DFT results

Within r2SCAN+rVV10, Pt2SiS6 in C2/m is found to have a ΔH_f of -0.54 eV per atom.

Within DFT-r2SCAN, tin monophosphide (SnP) in I4/mmm is found to have a ΔH_f of 0.16 eV per atom.

Within DFT-r2SCAN, Hf14Zr2C9 in R-3m is found to have a ΔH_f of -0.81 eV per atom.

Within DFT-r2SCAN, PdFe3 in Pm-3n is found to have a ΔH_f of -0.01 eV per atom.

In the lab, PON (alloy, I-42d) shows a formation enthalpy of -371.7 kJ/mol (298 K, high-temperature solution calorimetry in sodium molybdate melt). phosphoryl nitride (PON) in Pca21 was studied in DFT-r2SCAN, where its ΔH_f equals -1.05 eV per atom.

Sn3InAs in Pmn21 was studied in r2SCAN+rVV10, where its ΔH_f equals -0.12 eV per atom.

Within DFT-r2SCAN, BeAl2GeN4 in I-4 is found to have a ΔH_f of -1.16 eV per atom.

Within r2SCAN+U, Ti16O31 in Cm is found to have a ΔH_f of -3.24 eV per atom.

Li3Sr2InO4 in R3m was studied in DFT-r2SCAN, where its ΔH_f equals -2.09 eV per atom.

Within DFT-r2SCAN, Ti2NbWC4 in Cmmm is found to have a ΔH_f of -0.68 eV per atom.

HgBa2SbO6 in Fm-3m was studied in r2SCAN+rVV10, where its ΔH_f equals -1.97 eV per atom.

TiZr3N4 in Pm-3m was studied in DFT-r2SCAN, where its ΔH_f equals -1.89 eV per atom.

Within DFT-r2SCAN, BiInNi2Th2 in I-42d is found to have a ΔH_f of -0.62 eV per atom.

RhTi5Sb3 in P63/mcm was studied in DFT-PBEsol, where its ΔH_f equals -0.58 eV per atom.

Within DFT-r2SCAN, Al2Co4O9 in P-3c1 is found to have a ΔH_f of -1.97 eV per atom.

Within DFT-r2SCAN, hexagonal perovskite Nb4Ba5O15 is found to have a ΔH_f of -3.21 eV per atom.

Ce2CdN2Se2 in P42/nmc was studied in DFT-HSE06, where its ΔH_f equals -1.37 eV per atom.

Hf8AgLaCa2Ba4O24 in Pm was studied in DFT-r2SCAN, where its ΔH_f equals -3.51 eV per atom.

MoWO6 in P21/c was studied in DFT-r2SCAN, where its ΔH_f equals -2.19 eV per atom.

Experimentally, RuSi (phase not stated) has a formation enthalpy of -67 kJ/mol (298 K). Within DFT-r2SCAN, CsCl-type ruthenium monosilicide is found to have a ΔH_f of -0.65 eV per atom.

Within DFT-r2SCAN, TiMnN2 in I-42d is found to have a ΔH_f of -1.24 eV per atom.

Within DFT-r2SCAN, Al6Zn8Cu3Ca2 in Cmcm is found to have a ΔH_f of -0.27 eV per atom.

In2GeO2N2 in Imma was studied in r2SCAN+rVV10, where its ΔH_f equals -0.90 eV per atom.

Within DFT-r2SCAN, AlGa2Pd2Ni in P212121 (without spin polarization) is found to have a ΔH_f of -0.63 eV per atom.